First-principles data

## CsBaFe₄As₄ [P4/mmm, no. 123]
r2SCAN results
calculated band gap: 0.0 eV
expt.: CsBaFe4As4 (phase not stated): band gap = 0 eV (a metal, no gap)

## Pb₂PtI₆ [P2₁/c, no. 14]
r²SCAN+rVV10 results
calculated band gap: 1.2 eV

## BaBeNH [Pmc2₁, no. 26]
PBE0 results
calculated band gap: 1.5 eV

## K₂H₂S₃O₁₁ [C2, no. 5]
HSE06 results
calculated band gap: 7.4 eV

## LiPt₂In [I4/mmm, no. 139]
r2SCAN results
calculated band gap: 0.0 eV

## Na2HgS2 [C2/m]
HSE06 results
calculated band gap: 3.3 eV

## YSb₃Se₆ [R3m, no. 160]
r²SCAN+D4 results
calculated band gap: 0.6 eV

## RhVO₄ [P2/c, no. 13]
HSE06 results
calculated band gap: 0.7 eV

## LiCaFeF₆ [P4₂nm, no. 102]
r2SCAN results
calculated band gap: 2.9 eV

## La6PtI10 [P-1]
HSE06 results
calculated band gap: 0.6 eV

## Mg(BF₄)F [Cmc2₁, no. 36]
r²SCAN+U results
calculated band gap: 7.3 eV

## LiHfIrGe [F4̄3m, no. 216]
PBE results
calculated band gap: 0.9 eV

## Cs2Sn2IBr5 [P4/mbm]
HSE06 results
calculated band gap: 0.9 eV
expt.: Cs2Sn2IBr5 (alloy, Pm-3m): band gap = 1.71 eV (diffuse reflectance)

## K₂AgAuS₂ [C2/c, no. 15]
PBEsol results
calculated band gap: 1.9 eV

## cubic perovskite SrHfO₃
PBE0 results
calculated band gap: 6.1 eV
expt.: band gap = 6.1 eV (cubic perovskite)

## Ti₃SnC [Pm3̄m, no. 221]
r2SCAN results
calculated band gap: 0.0 eV

## BaF₂ [P4/nmm, no. 129]
HSE06 results
calculated band gap: 8.4 eV
expt.: BaF2 (Fm-3m): band gap = 10.6 eV (probably a direct gap, at 298 K, by two-photon absorption)

## LaSc₂AcO₆ [Pmc2₁, no. 26]
PBE results
calculated band gap: 3.9 eV

## beta-NaFeO2-type CdGeN₂
HSE06 results
calculated band gap: 2.3 eV

## KTl2NbTe4 [I-42m]
HSE06 results
calculated band gap: 1.8 eV

## KYVO4 [P4/nmm]
r²SCAN+U results
calculated band gap: 1.2 eV

## CsNO₃ [Pmmn, no. 59]
HSE06 results
calculated band gap: 5.2 eV

## Mn₇SiO₁₂ [P4₂/nmc, no. 137]
HSE06 results
calculated band gap: 1.9 eV

## NaPF₆ [I4/m, no. 87]
HSE06 results
calculated band gap: 9.9 eV

## KCN [Cmc2₁, no. 36]
HSE06 results
calculated band gap: 0.0 eV

## MgH(BH₄) [F222, no. 22]
HSE06 results
calculated band gap: 5.9 eV

## Sr2PdAs [Fm-3m]
r2SCAN results
calculated band gap: 0.0 eV

## RbPt2B2 [Fddd]
r2SCAN results
calculated band gap: 0.0 eV

## HgBr₂ [Cmc2₁, no. 36]
rev-vdW-DF2 results
calculated band gap: 2.0 eV
expt.: band gap = 3.6 eV (diffuse reflectance)

## KNaPtH4 [Pmmm]
HSE06 results
calculated band gap: 1.5 eV

## tetragonal MnV₂O₄ [I4₁/amd, no. 141]
r2SCAN results
calculated band gap: 0.5 eV

## Co2TiCl7 [P2/c]
r²SCAN+U+rVV10 results
calculated band gap: 1.6 eV